First-principles data

AgK<sub>3</sub>O<sub>2</sub> in Pn-3m, at 4 GPa by HSE06@PBE -> calculated direct band gap 1.566 eV
BaH<sub>6</sub>Li<sub>2</sub>Sr in P4/mmm by rSCAN -> calculated direct band gap 2.481 eV
BaF<sub>4</sub>Mg in R-3m by DFT-PBE -> calculated direct band gap 5.611 eV; vs experimental value: BaF4Mg (Cmc21): optical gap = 9.5 eV (absorption onset from transmission and excitation spectra)
SnSiO4 in P2, +0.8% biaxial strain in the (100) plane by DFT (r2SCAN) -> calculated direct band gap 2.804 eV
Ba<sub>2</sub>O<sub>6</sub>SnTi in Amm2, +2% uniaxial strain along [001] by PBE0 -> calculated direct band gap 4.895 eV
AlN<sub>6</sub>Sc<sub>5</sub> in P31m, on the lattice of AlGa5N6 by DFT-PBE -> calculated direct band gap 3.103 eV
Sc2AsN in Cm by DFT-PBE -> calculated direct band gap 1.118 eV
Ge<sub>5</sub>Si<sub>4</sub>Sn in I-4m2 by hybrid DFT (HSE06) -> calculated direct band gap 0.850 eV
zinc-blende SiGe in F-43m by HSE06@PBE -> calculated direct band gap 2.770 eV
ZnGeN2 in R3m, at 10 GPa by HSEsol -> calculated direct band gap 0.738 eV; vs experimental value: ZnGeN2 (orthorhombic, Pna21) at ambient pressure: band gap = 3.3 eV (direct)
BrRb in Pm-3m, +2% biaxial strain in the (001) plane by PBEsol+D3(BJ) -> calculated direct band gap 4.206 eV; vs experimental value: unstrained BrRb (Fm-3m): band gap = 7.2 eV
AlAsGaP in Pm, -4.5% uniaxial strain along [010] by HSE06@PBE -> calculated direct band gap 1.709 eV
WSeTe in P63mc, +2% uniaxial strain along [11-20], other dimensions held by TASK -> calculated direct band gap 1.457 eV
AlInSeTe in P3m1 by HSE06@PBE -> calculated direct band gap 1.026 eV
Ge2Si in C2/m, +0.5% biaxial strain in the (001) plane by B3PW91 -> calculated direct band gap 2.007 eV
AlN<sub>5</sub>Sc<sub>3</sub>Y in Cm, -0.5% biaxial strain in the (010) plane by SCAN -> calculated direct band gap 1.398 eV
GeO<sub>8</sub>Si<sub>3</sub> in C2 by DFT-PBE -> calculated direct band gap 4.852 eV
HfO<sub>6</sub>Sr<sub>2</sub>Zr in Pmm2 by MS2 -> calculated direct band gap 4.149 eV
AsBrCuGa in I2<sub>1</sub>2<sub>1</sub>2<sub>1</sub>, -1.5% uniaxial strain along [100] by DFT-PBE (remark: doubtful: the gap is so narrow that the bands may be crossed or inverted) -> calculated direct band gap 0.167 eV
cubic SrF2 in Fm-3m by SCAN -> calculated direct band gap 7.609 eV
cubic F<sub>6</sub>GaKRb<sub>2</sub> by DFT-PBE -> calculated direct band gap 5.911 eV
MoS<sub>3</sub>Se<sub>3</sub>W<sub>2</sub>, 2D slab, +1% biaxial strain in its plane by PBE0@PBE -> calculated direct band gap 2.744 eV
LiBiO2 in R-3m by DFT-PBEsol -> calculated direct band gap 1.385 eV
O<sub>3</sub>SnZn in R-3, on the lattice of ZnGeO3 by HSE06@PBE -> calculated direct band gap 4.224 eV; vs experimental value: unstrained O3SnZn (R-3): optical gap = 3.7 eV (at an unstated temperature, by optical absorption)